Calculated properties

WMoN2 (space group Imm2), -1% uniaxial strain along [100]
functional: GGA-PBE
DOS near E$_F$ (about ±0.2 eV): 0.533 states/eV per atom
avg. Fermi velocity v$_F$: 5.789 10⁵ m/s
total energy per atom referenced to zero strain: 1.813 meV atom⁻¹
uniaxial normal stress (compression negative): -5.394 GPa

NbBiAs2I2 (space group Imm2)
functional: GGA-PBE
remark: doubtful: the average over energy may be far from the value at the Fermi level itself, and can even change the other way
DOS near E$_F$ (about ±0.4 eV): 0.305 states/eV per atom

hcp yttrium, uniaxial ε_[11$\bar{2}$0] = +1.5%, ε$_⊥$ = 0
functional: PET-OMat-S (machine-learned potential)
remark: without LO-TO splitting
maximum zone-center phonon frequency (no LO-TO splitting): 143 1/cm

TaCuAl$_2$ (space group I4/mmm, tetragonal)
functional: GGA-PBE
DOS near E$_F$ (about ±0.2 eV): 1.120 states/eV per atom
avg. Fermi velocity v$_F$: 2.748 10⁵ m/s

Ga2B2N3Sb (space group Pmm2)
functional: rev-vdW-DF2
heat of formation: 0.2 eV atom⁻¹

SnGeSb$_2$Te$_5$ (space group Cm, monoclinic), (010)-plane biaxial strain: +1%
functional: LDA
volume: 31 Å³ per atom

SrCaPI (space group Pmm2)
functional: GGA-PBEsol
remark: doubtful
static dielectric constant κ: 10

FePtPd$_2$ (space group F$\bar{4}$3m, cubic)
functional: GGA-PBE
net spin moment: 1.0 μB per atom

MoReS$_4$, ultrathin sheet, uniaxial strain ε$_{yy}$ = +1%, y in-plane and ⊥ shortest lattice vector
functional: PBE+SOC
work function: 4.6 eV

Mn$_6$AuZnN$_2$ (space group P4/mmm, tetragonal)
functional: SCAN
DOS near E$_F$ (about ±0.2 eV): 0.503 states/eV per atom
DOS spin polarization near E$_F$: -12.36 %
largest on-site spin moment: 3.371 μ_B

ordered Al$_{0.25}$Ga$_{0.75}$As (space group Pm, monoclinic)
functional: LDA
configurational energy relative to the ordered Cm structure containing 42% unlike pairs: 0.105 meV atom⁻¹

PtTe (space group R$\bar{3}$m, rhombohedral), uniaxial strain ε = +3% along [1$\bar{1}$00]
functional: PBE+D3(BJ)
DOS near E$_F$ (about ±0.2 eV): 0.483 states/eV per atom
avg. Fermi velocity v$_F$: 8.118 10⁵ m/s
total energy per atom referenced to zero strain: 5.088 meV atom⁻¹
uniaxial normal stress (compression negative): 2.475 GPa

hexagonal GST225 (space group P$\bar{3}$m1, trigonal)
functional: rev-vdW-DF2
calculated lowest direct bandgap: 0.240 eV
experimental value: optical gap = 0.5 eV (hexagonal)

PbBr$_2$ (plumbous bromide) (space group P$\bar{3}$m1, trigonal)
functional: GW (G0W0 from PBE)
calculated lowest direct bandgap: 3.645 eV
experimental value: PbBr2 (Pnma): band gap = 4.1 eV (8 K, two-photon excitation spectroscopy)

Sc$_2$InYN$_4$ (space group P2/m, monoclinic)
functional: GGA-PBE
heat of formation: -1.3 eV atom⁻¹

ordered W$_{0.75}$Mo$_{0.25}$ (space group R$\bar{3}$m, rhombohedral), (11$\bar{2}$0)-plane biaxial strain: +1.2%
functional: GGA-PBE
volume: 16 Å³ per atom